DFT results

r²SCAN predicts that Cd5ZnSSe5 [R3] (under biaxial strain of -1% in the (0001) plane) (remark: without LO-TO splitting) has a maximum zone-center phonon frequency (no LO-TO splitting) of 273 cm⁻¹. GGA-PBEsol gives TaNbFe [Imma] (remark: without LO-TO splitting) a maximum zone-center phonon frequency (no LO-TO splitting) of 348 cm⁻¹. GGA-PBEsol predicts that Al4AsS3 [I4/mmm] (remark: without LO-TO splitting) has a maximum zone-center phonon frequency (no LO-TO splitting) of 290 cm⁻¹. GGA-PBEsol gives ThSi2-type YSi2 [I41/amd] (+3% uniaxial strain along [100], other dimensions held) (remark: without LO-TO splitting) a maximum zone-center phonon frequency (no LO-TO splitting) of 417 cm⁻¹. GGA-PBEsol predicts that AgInGeSe4 [I-4] (uniaxial [001] strain of +0.5%) (remark: without LO-TO splitting) has a maximum zone-center phonon frequency (no LO-TO splitting) of 270 cm⁻¹. rVV10 gives TiZrSSe3 [P3m1] (remark: without LO-TO splitting) a maximum zone-center phonon frequency (no LO-TO splitting) of 316 cm⁻¹. Experimentally, LiF (Fm-3m) has a highest zone-centre phonon of 305.2 cm⁻¹. vdW-DF3-opt2 predicts that LiF [I4/mmm] (remark: without LO-TO splitting) has a maximum zone-center phonon frequency (no LO-TO splitting) of 459 cm⁻¹. r²SCAN+D4 gives NaH3N3C3O3Cl [R3m] (under biaxial strain of -1.5% in the (0001) plane) (remark: without LO-TO splitting) a maximum zone-center phonon frequency (no LO-TO splitting) of 3283 cm⁻¹. GGA-PBEsol gives LiBaIrH6 [F-43m] (remark: without LO-TO splitting) a maximum zone-center phonon frequency (no LO-TO splitting) of 2016 cm⁻¹. SevenNet-l3i5 (machine-learned potential) gives Rb4OCl2 [I4/mmm] (remark: without LO-TO splitting) a maximum zone-center phonon frequency (no LO-TO splitting) of 240 cm⁻¹. PET-OMat-S (machine-learned potential) gives Cu5In [C2/m] (under biaxial strain of +3% in the (001) plane) (remark: without LO-TO splitting) a maximum zone-center phonon frequency (no LO-TO splitting) of 228 cm⁻¹. GGA-PBEsol gives Ti3Ir2PtAl3 [P-62m] (remark: without LO-TO splitting) a maximum zone-center phonon frequency (no LO-TO splitting) of 385 cm⁻¹. rVV10 gives Ti3Sn2S5Se5 [P3m1] (remark: without LO-TO splitting) a maximum zone-center phonon frequency (no LO-TO splitting) of 327 cm⁻¹. MACE-MPA-0 (machine-learned potential) gives Ti3O [Cmcm] (remark: without LO-TO splitting) a maximum zone-center phonon frequency (no LO-TO splitting) of 403 cm⁻¹. PET-OMat-S (machine-learned potential) gives Cd6ZnSe7 [R3m] (remark: without LO-TO splitting) a maximum zone-center phonon frequency (no LO-TO splitting) of 208 cm⁻¹. GGA-PBEsol gives Sb2ScAlO6 [R3m] (+2.25% shear strain between [1-100] and [0001]) (remark: without LO-TO splitting) a maximum zone-center phonon frequency (no LO-TO splitting) of 746 cm⁻¹. r²SCAN predicts that beta-Al2TiO5 [Cmcm] (remark: without LO-TO splitting) has a maximum zone-center phonon frequency (no LO-TO splitting) of 896 cm⁻¹. PET-OMAD-S (machine-learned potential) gives Ga2AlBAs4 [I-42m] (remark: without LO-TO splitting) a maximum zone-center phonon frequency (no LO-TO splitting) of 569 cm⁻¹. SevenNet-l3i5 (machine-learned potential) gives Sc2ZnIn [P4/mmm] (+6.75% [100]/[001] shear strain) (remark: without LO-TO splitting) a maximum zone-center phonon frequency (no LO-TO splitting) of 177 cm⁻¹. PET-OMAD-S (machine-learned potential) predicts that BaScAuTe3 [P2_1/m] (remark: without LO-TO splitting) has a maximum zone-center phonon frequency (no LO-TO splitting) of 227 cm⁻¹. In the lab, unstrained Bi (rhombohedral, R-3m) shows a highest zone-centre phonon of 90 cm⁻¹ (single crystal, 300 K, Raman scattering). r²SCAN predicts that rhombohedral Bi (under biaxial strain of -0.8% in the (11-20) plane) (remark: without LO-TO splitting) has a maximum zone-center phonon frequency (no LO-TO splitting) of 113 cm⁻¹. r²SCAN predicts that ScGe2 [Cmcm] (-1% biaxial strain in the (001) plane) (remark: without LO-TO splitting) has a maximum zone-center phonon frequency (no LO-TO splitting) of 276 cm⁻¹. GGA-PBEsol predicts that WSe3 [Im-3] (remark: without LO-TO splitting) has a maximum zone-center phonon frequency (no LO-TO splitting) of 273 cm⁻¹. BEEF-vdW predicts that Mg2HgZnSe4 [P-4m2] (remark: without LO-TO splitting) has a maximum zone-center phonon frequency (no LO-TO splitting) of 303 cm⁻¹. r²SCAN gives MgCu2SnTeSe3 [Cm] (remark: without LO-TO splitting) a maximum zone-center phonon frequency (no LO-TO splitting) of 289 cm⁻¹. HSE gives Cd5SeTe4 [R3m] (remark: without LO-TO splitting) a maximum zone-center phonon frequency (no LO-TO splitting) of 183 cm⁻¹. r²SCAN+D3(BJ) predicts that O1-NiO2 [P-3m1] (+1.5% uniaxial strain along [1-100]) (remark: without LO-TO splitting) has a maximum zone-center phonon frequency (no LO-TO splitting) of 673 cm⁻¹. PET-OMat-S (machine-learned potential) predicts that TaVPt6 [Cmmm] (+2.4% (001) biaxial strain, out-of-plane dimension fixed) (remark: without LO-TO splitting) has a maximum zone-center phonon frequency (no LO-TO splitting) of 166 cm⁻¹. SevenNet-l3i5 (machine-learned potential) predicts that MgGaP [P4/nmm] (remark: without LO-TO splitting) has a maximum zone-center phonon frequency (no LO-TO splitting) of 302 cm⁻¹. GGA-PBEsol gives AuIrSe2 [R-3m] (remark: without LO-TO splitting) a maximum zone-center phonon frequency (no LO-TO splitting) of 280 cm⁻¹. r²SCAN gives ZrIrCoAl [F-43m] (+2.4% biaxial strain in the (001) plane) (remark: without LO-TO splitting) a maximum zone-center phonon frequency (no LO-TO splitting) of 300 cm⁻¹. Experiment gives unstrained ZrGeO4 (I41/a) a highest zone-centre phonon of 802 cm⁻¹ (powder, Raman spectroscopy). GGA-PBEsol gives scheelite-type ZrGeO4 (under biaxial strain of -0.75% in the (001) plane) (remark: without LO-TO splitting) a maximum zone-center phonon frequency (no LO-TO splitting) of 778 cm⁻¹.